First-principles data

DFT (r2SCAN) gives NiCuSi [P21/m, monoclinic] a V/N of 11.7 A^3/atom. DFT (r2SCAN) predicts that Fe2PtGe [P4/mmm, tetragonal] has a V/N of 13.6 A^3/atom. DFT (r2SCAN) predicts that Rb3AgZn2F9 [P-3m1, trigonal] has a V/N of 14.7 A^3/atom. DFT (r2SCAN) predicts that CaIrAs [Cmcm, orthorhombic] has a V/N of 19.0 A^3/atom. r2SCAN+rVV10 gives C16H24N2NiO14S2 [P-1, triclinic] a V/N of 9.3 A^3/atom. DFT (r2SCAN) gives Pd3Ge [Cmcm, orthorhombic] a V/N of 15.0 A^3/atom. r2SCAN+rVV10 gives KYHgCl6 [P-31c] a V/N of 30.0 A^3/atom. DFT (r2SCAN) gives Ca(AsF6)F [P-1, triclinic] a V/N of 12.5 A^3/atom. r2SCAN+rVV10 predicts that Sr2Sc3Bi4 [P21/c, monoclinic] has a V/N of 28.9 A^3/atom. r2SCAN+rVV10 gives K3HCl2 [P-3m1] a V/N of 27.9 A^3/atom. r2SCAN+U gives RaMn(CO3)F2 [P63/m, hexagonal] a V/N of 13.6 A^3/atom. DFT (r2SCAN) gives Sc5Ni4Al [P4/mmm] a V/N of 16.4 A^3/atom. DFT (r2SCAN) predicts that WRu2 [C2/m] has a V/N of 14.3 A^3/atom. r2SCAN+rVV10 predicts that Ga2SBr2 [P21/m, monoclinic] has a V/N of 29.2 A^3/atom. DFT (r2SCAN) predicts that Mg7SCl12 [R-3, rhombohedral] has a V/N of 22.0 A^3/atom. r2SCAN+rVV10 gives Na2WS4 [I-42m, tetragonal] a V/N of 25.5 A^3/atom. DFT (r2SCAN) predicts that YMnSe3 [Pnma, orthorhombic] has a V/N of 21.5 A^3/atom. DFT (r2SCAN) gives FeCoGe4 [I4/mcm, tetragonal] a V/N of 14.4 A^3/atom. DFT (r2SCAN) gives Zr6In2ON [I4/mmm] a V/N of 18.4 A^3/atom. DFT (r2SCAN) predicts that V6MnRu [Amm2] has a V/N of 12.9 A^3/atom. r2SCAN+rVV10 predicts that K3As11 [Pbcn] has a V/N of 30.0 A^3/atom. Experimentally, it has a volume of 30.00 Å³/atom (diffraction). r2SCAN+rVV10 predicts that RbSrCl3 [Pnma, orthorhombic] has a V/N of 32.6 A^3/atom. r2SCAN+rVV10 gives Pb3SnI2Br6 [C2/m, monoclinic] a V/N of 38.0 A^3/atom. DFT (r2SCAN) predicts that Cu7P [Fm-3m, cubic] has a V/N of 11.6 A^3/atom. r2SCAN+rVV10 gives Sr8As5Cl [I-4, tetragonal] a V/N of 29.8 A^3/atom. DFT (r2SCAN) gives Sr2Ru2BP2 [C2/m, monoclinic] a V/N of 19.6 A^3/atom. DFT (r2SCAN) gives YMg2Zn [Cmcm, orthorhombic] a V/N of 22.7 A^3/atom. DFT (r2SCAN) predicts that Sc3MgGa2 [P4/mmm] has a V/N of 20.0 A^3/atom. DFT (r2SCAN) gives ScCoPtGa [F-43m, cubic] a V/N of 14.9 A^3/atom. r2SCAN+rVV10 predicts that Ba6RhN2Br3 [C2/m, monoclinic] has a V/N of 30.4 A^3/atom. r2SCAN+rVV10 gives Sr(NH3)2Cl2 [C2/m, monoclinic] a V/N of 15.2 A^3/atom. r2SCAN+rVV10 predicts that Rb2NaScI6 [Fm-3m, cubic] has a V/N of 41.2 A^3/atom.